Simulation summary

1. copper gallium telluride (CuGaTe2) in R3m, No. 160: DFT-PBE cell volume per atom 29.4 Å³/atom
2. 4H-germanium in P63/mmc, No. 194, ε_biax = +3% in the (0001) plane: DFT-PBEsol cell volume per atom 23.9 Å³/atom [measured: unstrained Ge (Fd-3m): volume = 22.64 Å³/atom (298 K, diffraction)]